Calculated properties

Hf8C3N4 in C2/m / r2SCAN / crystallographic density Dx: 13.20 g/cm³ / energy above the lowest-energy combination of other phases: 25 meV/atom / cohesive energy: 7.70 eV per atom / total density of states (TDOS) at EF: 0.18 per eV per atom
monoclinic InLaP₂S₆ in P2₁ / r2SCAN / crystallographic density Dx: 3.41 g/cm³ / energy above the lowest-energy combination of other phases: 65 meV/atom / cohesive energy: 4.03 eV per atom
orthorhombic CdMgSb₄ in F222, temperature: 600, bands: hse06, carriers: holes, doping: 19 / perturbation theory (r2SCAN) / electronic dielectric constant supplied to AMSET: 15.3
hexagonal Al₂ZnBa₃Si₃ in P-62m / r2SCAN+rVV10 / volume: 27.2 Å^3/atom
CdInGaSnN4 in Pc, (010) surface / r2SCAN+rVV10 / γ_surf: 1.69 J m⁻²
monoclinic Ti₇Be₄PbSr₆BaO₂₆ in Cm / r2SCAN / magnetic moment: 0.00 μB per atom
cubic Ni₃K₈H₁₂Br₂ in Pm-3m, temperature: 300 / r2SCAN / κL along the highest-κ direction at 300 K (r2SCAN, BTE): 1.23 W/(m·K) / lattice contribution to the thermal conductivity at 300 K (directional average, single isotope per element, r2SCAN + BTE): 1.24 W/(m·K) / four-phonon (4ph) share of scattering among the phonons responsible for heat transport at 300 K from the Peierls–Boltzmann equation in r2SCAN: 17.0 % / phonon mean free path at 50% cumulative lattice thermal conductivity at 300 K (BTE, r2SCAN): 9.0 nm / κ_lat along the a axis at 300 K from the phonon Boltzmann equation in r2SCAN: 1.23 W/(m·K) / lattice thermal cond. κ_latt ∥ b (T = 300 K, r2SCAN, Boltzmann eq.): 1.23 W/(m·K)
TlBa8InSb6O24 in I-4m2 / r2SCAN+rVV10 / volume: 14.8 Å^3/atom
Cu3Au3Ta2Te8 in R3m, temperature: 600, bands: hse06, carriers: electrons, doping: 19 / AMSET without the carriers' screening of phonons (r2SCAN's bands fitted to HSE06's, with spin-orbit coupling) / AMSET electron drift mobility at T = 600 K: 15 cm2/V·s / electron mobility μe at 600 K along the second-highest-mobility axis (AMSET): 14 cm2/V·s / Fröhlich scattering fraction for electrons in the impurity-free crystal at 600 K: 78 % / Fröhlich scattering rate for electrons in the pristine material at 600 K: 49.1 per ps / electron mobility at n = 10¹⁹ cm⁻³ and 600 K (AMSET): 10 cm2/V·s / electrical conductivity σ calculated with AMSET for 10¹⁹ cm⁻³ electron doping at 600 K: 16 S/cm
triclinic TiHfS₆ in P-1, carriers: electrons / HSE06 with spin-orbit coupling where it matters, over all directions / electron band mass: 0.78 m_0
cubic thallium monotelluride in Fm-3m / r2SCAN / ΔHf: -0.22 eV per atom; vs measured: TlTe (I4/mcm): formation enthalpy = -45 kJ/mol (at 298 K, by electromotive force measurements)
hexagonal CoBO₃ in P6₃22 / r2SCAN / magnetic moment: 0.00 μB per atom
monoclinic KSb₃S₅ (10-1) surface in P2₁/c / r2SCAN+rVV10 / γ_surf: 0.27 J m⁻²
cubic MoTl₂LiF₆ in Fm-3m, wavelength: 193 / HSE06 with independent particles / absorption coefficient α at λ = 193 nm from the HSE06 band structure: 31.24 per μm / independent-particle optical dielectric constant from the HSE06 band structure: 3.20 / Abbe number νd calculated with HSE06 bands: 36.9
orthorhombic Bi₂NbRb₇Sb₂ in Pmn2₁ / r2SCAN+rVV10 / bulk elastic modulus: 14 GPa
tetragonal ZnCuAgSiTe₄ in I-4, temperature: 900, bands: hse06, carriers: holes, doping: 19 / AMSET without the carriers' screening of phonons (r2SCAN's bands fitted to HSE06's, with spin-orbit coupling) / Fröhlich scattering rate for holes in the pristine material at 900 K: 60.8 per ps / Seebeck coefficient calculated with AMSET at 900 K and a hole concentration of 10¹⁹ cm⁻³: 412 uV/K
cubic CsSbCl₃ in Pm-3m / r2SCAN+rVV10 / shear modulus: 7 GPa / E-modulus: 19 GPa
cubic Sn₃Y (211) surface / r2SCAN / γ_surf: 0.53 J m⁻²
hexagonal Mo₃Al₄Mn₂Mg₂O₁₆ in P6₃mc, temperature: 300 / Boltzmann equation in r2SCAN / average phonon linewidth-to-frequency ratio at 300 K from the Boltzmann transport equation with r2SCAN: 1.09 % / off-diagonal share of the lattice thermal conductivity at 300 K from r2SCAN Boltzmann transport: 5.42 %
O1-nickel dioxide, temperature: 600, bands: hse06, carriers: electrons, doping: 19 / AMSET without the carriers' screening of phonons (r2SCAN's bands fitted to HSE06's, with spin-orbit coupling) / AMSET electron drift mobility at T = 600 K: 41 cm2/V·s / electron mobility μe at 600 K along the second-highest-mobility axis (AMSET): 51 cm2/V·s / Fröhlich scattering fraction for electrons in the impurity-free crystal at 600 K: 83 % / Fröhlich scattering rate for electrons in the pristine material at 600 K: 33.1 per ps / electron mobility at n = 10¹⁹ cm⁻³ and 600 K (AMSET): 22 cm2/V·s / electrical conductivity σ calculated with AMSET for 10¹⁹ cm⁻³ electron doping at 600 K: 35 S/cm
orthorhombic Pd₃CuO₄ in Pmna, temperature: 300 / Boltzmann equation in PET-MAD, on a structure that the potential relaxed and DFT didn't / MLIP-BTE fraction of phonon thermal conductivity arising from intermode tunneling at 300 K: 1.00 % / 4ph share of the total scattering rate of heat-carrying phonons at 300 K (phonon BTE with an ML potential): 7.0 % / phonon MFP at 50% of cumulative κL at 300 K from the Boltzmann transport equation with an MLIP: 108.5 nm / a-axis lattice thermal conductivity at 300 K (BTE, machine-learned potential): 37.31 W/(m·K) / lattice contribution to the thermal conductivity along b at 300 K (Boltzmann transport, ML interatomic potential): 30.93 W/(m·K) / κL,c(300 K) from MLIP + phonon BTE: 40.05 W/(m·K)
orthorhombic MoLaO₃ in Pnma, temperature: 300 / Boltzmann equation in r2SCAN+U (remark: without scattering by spins) / average κ_lat (r2SCAN+U, 300 K): 5.44 W/(m·K) / lowest directional κL at 300 K (r2SCAN+U, phonon BTE): 5.14 W/(m·K) / κL,max/κL,min at 300 K from the r²SCAN+U phonon BTE: 1.11
cubic NaCs₂P₃O₉ in P2₁3 / r2SCAN / magnetic moment: 0.00 μB per atom
tetragonal calcium tungstate in I4₁/amd / r2SCAN0 / calculated energy band gap: 7.25 eV